DFT results

SnSi3O8 (Immm), (010)-plane biaxial strain: -3% | MACE-MPA-0 (machine-learned potential) | E_strain 34.74 meV atom⁻¹ | mean in-plane stress σ_∥ (positive = tensile) -21.30 GPa
Ga2AsSb (P3m1) | GGA-PBEsol | lowest zone-centre optic mode frequency (negative when imaginary) 40.49 cm⁻¹
Pb2SSe (R-3m), under an applied pressure of 4.5 GPa | PBE0 (remark: doubtful: the step to a band edge, which was taken from another method's bands, may not hold here) | computed minimum direct energy gap 0.984 eV [expt.: PbS0.5Se0.5 (alloy, Fm-3m) at ambient pressure: band gap 0.33 eV (300 K)]
BaB2ZrO6 (R-3), (0001)-plane biaxial strain: -1% | PET-OMAD-S+D3(BJ) (machine-learned potential) | E_strain 1.609 meV atom⁻¹ | mean in-plane stress σ_∥ (positive = tensile) -1.942 GPa
Li2AgBr3 (C2/m) | BLYP | computed minimum direct energy gap 2.864 eV
Be2ZnBr6 (C222) | GLLB-SC | computed minimum direct energy gap 5.957 eV
TaCrN2 (P4/mmm), (001) plane strained biaxially by +4.5%, remaining dimensions unchanged | HSE | magnetic moment per atom 0.74 Bohr magnetons per atom
HfZrW2Mo2 (Imm2) | SCAN (remark: doubtful: it includes the strain energy of another functional's geometry) | ΔE_f -0.16 eV/atom
InAlO3 (P63/mmc), +1% biaxial strain in the (10-10) plane | DFT-LDA | m_e* 0.28 m0
NaScSe2O6 (Pnma), [010]–[100] shear strain: +2.25% | HSE | computed bandgap 5.34 eV [expt.: unstrained NaScSe2O6 (Pnma): optical gap 5.5 eV (298 K, UV-vis diffuse reflectance)]
L12 FeNi3 | PET-OMat-S (machine-learned potential) | lowest zone-centre optic mode frequency (negative when imaginary) 202.1 cm⁻¹
Mg3CdZn2O6 (P3m1) | PBE+D3(BJ) (remark: doubtful: it includes the strain energy of another functional's geometry) | ΔE_f -2.02 eV/atom
Cd4Hg2SeTe5 (P3m1), +2.4% biaxial strain in the (0001) plane | GGA-PBEsol | out-of-plane strain ε_⊥ for the (0001) orientation -2.074 %
CuAl2 (I4/mmm) | WC | N(E) within ~0.2 eV of E_F 0.339 states/eV per atom | average band velocity magnitude at E_F 11.58 10⁵ m/s
SbTaBr8 (P2/m) | HSE06@PBE | computed minimum direct energy gap 1.223 eV
ZnCl2, sheet | GGA-PBE | E_vac − E_CBM 3.40 eV
SnGe (F-43m) | r²SCAN | structural energy difference relative to the P2/c form -243.4 meV atom⁻¹
K3CuCr2O8 (P-3m1) | GGA-PBEsol (remark: doubtful) | harmonic mean of the directional hole effective masses 5.892 m0
CoSi (Fm-3m) | GGA-PBEsol | ΔE_f 0.05 eV/atom [expt.: CoSi (P213): formation enthalpy -100.4 kJ/mol (298 K)]
cubic CsCaBr3 | r²SCAN | average volume per atom 37.2 A^3/atom
SiCO4 (C2), under an applied pressure of 5 GPa | PBE0@PBE | computed minimum direct energy gap 7.765 eV
MnAlF5 (Cmcm), FM | DFT-LDA | magnetic moment per atom 0.71 Bohr magnetons per atom
AlGaSb2 (P3m1) | HSE | computed minimum direct energy gap 0.752 eV
3R-AgInO2 | PET-OMat-S (machine-learned potential) (remark: without LO-TO splitting) | top zone-centre optical mode 564 cm⁻¹ [expt.: highest zone-centre phonon 614 cm⁻¹ (3-layer polytype, powder, Raman)]